Experimentally, Fe2TiO4 (ulvöspinel, Fd-3m) has a saturation moment per atom of 0.029 μB (in a saturating field, approximate; weak net moment of a nominal antiferromagnet). When inverse spinel ferrous orthotitanate (Imma, no. 74) is calculated with BEEF-vdW, the net spin moment is 0.01 μB per atom.
In experiments on ZnGeP2 (I-42d), the volume is 20.05 Å³/atom (diffraction). When chalcopyrite zinc germanium diphosphide is calculated with vdW-DF2, the volume is 22.1 Å³ per atom.
We ran optB88-vdW on Al₃Pd₂Sm (P6/mmm, no. 191) and found that its E_form is -0.86 eV atom⁻¹.
When LiYbW2O8 (P2/c) is calculated with PBE+D3, the theoretical bandgap is 0.00 eV.
When tetravanadium heptoxide (V₄O₇) (P1̄, no. 2) is calculated with B3LYP (remark: in its own antiferromagnetic order), the net spin moment is 0.00 μB per atom.
Experimentally, NiTe2 (P-3m1) has a = 3.869, c = 5.308 Å (melonite, cadmium iodide type). When melonite (nickel ditelluride) is calculated with revPBE, the a-axis lattice constant is 3.914 Å and the c is 5.444 Å.
Experiment gives Pd3Si (Pnma) a formation enthalpy of -253 kJ/mol (298 K). When Pd₃Si (Pnma, no. 62) is calculated with AM05, the E_form is -0.67 eV atom⁻¹.
Experimentally, InPS4 (I-4) has a band gap of 3.44 eV. When InPS₄ (I4̄, no. 82) (using the r²SCAN-relaxed structure) is calculated with evGW0, the theoretical bandgap is 4.14 eV.
Experiment gives Ag2CrO4 (Pnma) a = 10.063, b = 7.029, c = 5.54 Å (on the paper's own axes). When Ag2CrO4 (Pnma) is calculated with PBE+U, the a-axis lattice constant is 10.295 Å, the b-axis length is 7.009 Å and the c is 5.649 Å.
When CdK₃B₅O₁₀ (P2₁/c, no. 14) is calculated with HSE06+D3, the E_form is -2.36 eV atom⁻¹.
Experimentally, Mg2Si (Fm-3m) has a Debye temperature of 450 K (300 K). We ran SCAN on Mg2Si (Fm-3m) and found that its sound velocity, longitudinal is 7.99 km/s, its vT is 5.08 km/s and its Debye temperature θD is 603 K.
As measured, BN (F-43m) has a zone-centre TO phonon of 1054.7 cm⁻¹ (cubic, zinc blende, 298 K, Raman scattering). When boron nitride (BN) (F4̄3m, no. 216) is calculated with r2SCANh, the νTO(Γ) is 1061 1/cm.
We ran HSE06, corrected for spin-orbit coupling on tetragonal scheelite bismuth vanadium tetraoxide and found that its theoretical minimum direct energy gap is 3.28 eV.
Measurements on La3CuO2S3 (Pnma) find a = 14.032, b = 3.934, c = 12.521 Å (diffraction, on the paper's own axes). We ran r2SCAN+D3 on La3CuO2S3 (Pnma) and found that its a-axis lattice constant is 14.004 Å, its b-axis length is 3.919 Å and its c is 12.479 Å.
Experiment gives LaGaO3 (Pnma) a band gap of 4.4 eV (orthorhombic perovskite). We ran PBE0 on orthorhombic lanthanum gallium oxide (using the r²SCAN-relaxed structure) and found that its theoretical minimum direct energy gap is 6.24 eV.
When CuGaSe2 (I-42d) is measured, a = 5.618, c = 11.01 Å (chalcopyrite, 298 K). We ran vdW-DF2 on chalcopyrite CGSe and found that its a-axis lattice constant is 5.869 Å and its c is 11.643 Å.